DFT results

Task: estimate the PET-OMat-S (machine-learned potential) result for trigonal silver aluminium sulfide [P3m1].
Answer: volume 18.7 Å³/atom
Experimentally, it has a volume of 18.14 Å³/atom (diffraction).

Q: What does GAM give for cubic CaSiS₃ [Pm-3m]?
A: The volume is 19.3 Å³/atom.

Q: What does r²SCAN+D3(BJ) give for monoclinic LaGdH₂I₄ [C2/m]?
A: The volume is 28.6 Å³/atom.

Q: What does DFT-PBEsol give for Ag5SbS4 [C2/m] (-2% uniaxial strain along [100])?
A: The volume is 19.2 Å³/atom.
In experiments on unstrained Ag5SbS4 (Cmc21), the volume is 20.80 Å³/atom (diffraction).

Task: estimate the rev-vdW-DF2 result for trigonal Ce₂GeCl₂ [P-3m1] (pressurized to 4 GPa).
Answer: volume 25.1 Å³/atom

Q: What does PET-OMAD-S (machine-learned potential) give for orthorhombic NiCu₅ [Cmmm]?
A: The volume is 11.1 Å³/atom.

Task: estimate the r²SCAN+D3(BJ) result for tetragonal MgSn₂O₃ [P4mm].
Answer: volume 17.3 Å³/atom

Task: estimate the DFT-PBEsol result for trigonal ThCu₂Sb₂ [P-3m1].
Answer: volume 22.7 Å³/atom

Q: What does rev-vdW-DF2 give for orthorhombic Br₃F [Cmc2₁] (pressurized to 6 GPa)?
A: The volume is 21.4 Å³/atom.

Q: What does MACE-MPA-0+D3(BJ) (machine-learned potential) give for β-oxygen (O)?
A: The volume is 20.2 Å³/atom.

Task: estimate the DFT (LDA) result for ringwoodite (magnesium orthosilicate).
Answer: volume 9.2 Å³/atom
In the lab, it shows a volume of 9.36 Å³/atom (diffraction).

Q: What does OFR2 give for hexagonal TiAu₂ [P6/mmm]?
A: The volume is 16.7 Å³/atom.
Experimentally, TiAu2 (I4/mmm) has a volume of 16.74 Å³/atom (diffraction).